wurtzite Si₀.₅Ge₀.₅ (space group P6₃mc, No. 186), Al atom occupying a Si lattice site, 1 in every 18 substituted | r²SCAN (remark: doubtful: it includes the strain energy of another functional's geometry) | substitution energy E_sub: 0.3 eV
Cd₅Pt₅Sr₂ (space group Amm2, No. 38) | GGA-PBE (remark: doubtful: it includes the strain energy of another functional's geometry) | formation energy per atom: -0.4 eV/atom
alpha-PtO₂ (space group P-3m1, No. 164), atomically thin sheet, 4 monolayers | PET-OMat-S+D3(BJ) (machine-learned potential) | cleaving energy: 0.5 J/m²
BaPbSr2Hf4O12 (space group P4/mmm) | SevenNet-l3i5+D3(BJ) (machine-learned potential) | maximum zone-centre phonon frequency ω_max of the modelled cell: 833.9 1/cm
ordered Zr₀.₇₅Ti₀.₂₅O₂ (space group I-42m, No. 121), neutral O vacancy defect (4-fold site), 24-atom host supercell, chemical potentials taken from the elemental phases | GGA-PBEsol | formation energy E_f: 5.7 eV
NbNO (space group I4₁md, No. 109), (1 1 0) surface, 9.7 Å thick film | LAK | computed Eg^dir: 2.082 eV; vs measured: NbNO (P21/c): optical gap 2.1 eV (at an unstated temperature, on a film)
RbAuO2 (space group Cmcm) | GGA-PBEsol | unit-cell parameter a: 4.726 Å | cell length b: 12.09 Å | c lattice constant: 6.030 Å | D_calc: 6.059 g cm⁻³ | mean nearest-neighbor separation: 2.201 Å | minimum nearest-neighbour distance: 2.007 Å; vs measured: a = 4.56, b = 12.3, c = 5.96 Å (on the paper's own axes), density 6.2 g/cm³ (KCuO2 type, X-ray diffraction)
NbTaTiO₆ (space group C2/m, No. 12), neutral Ta vacancy defect (site 2 of 2), 36-atom host supercell, chemical potentials taken from the elemental phases | PET-MAD-S 1.6 (machine-learned potential) | formation energy E_f: 2.6 eV
WMoO6 (space group P4mm), N substituting for O (next to 1 W), 4.17% N | DFT-LDA (remark: doubtful: the moment doesn't fit the electron count, so bands are partly filled on this k-mesh) | computed energy of the lowest unoccupied state relative to the highest occupied state: 0.000 eV
TaNb5As6 (space group P-6m2), neutral Nb vacancy (site 2 of 3), 36-atom cell | GGA-PBEsol | DOS within ~0.4 eV of EF: 0.544 states/eV per atom
Ni₄Pt (space group C2/m, No. 12) | r²SCAN (remark: doubtful: the cells may be in different spin or electronic states, so their differences needn't come from the stated change) | magnetic moment per atom: 0.7 μ_B/atom
CuCo₉ (space group Amm2, No. 38) | MACE-MPA-0 (machine-learned potential) (remark: without LO-TO splitting) | highest phonon wavenumber at q = 0 (without LO–TO splitting): 255 1/cm
HAl5O8 (space group P63mc), neutral O vacancy (site 2 of 4), 28-atom cell, from the pure elements | DFT-LDA (remark: doubtful: it includes the strain energy of another functional's geometry) | formation energy E_f: 7.3 eV
Mn₂Na₆C₂AsPO₁₄ (space group Pm, No. 6) | r²SCAN | magnetic moment per atom: 0.4 μ_B/atom
zincblende AlSb, neutral Al vacancy defect, periodic cell with 32 atoms | GGA-PBE | average displacement of first-nearest-neighbor atoms away from the defect site: -0.336 Å | greatest distance moved by any host atom: 0.336 Å
AlBN₂ (space group P3m1, No. 156), (11-20) surface, 8.6 Å thick film | r²SCAN | electron affinity: 2.2 eV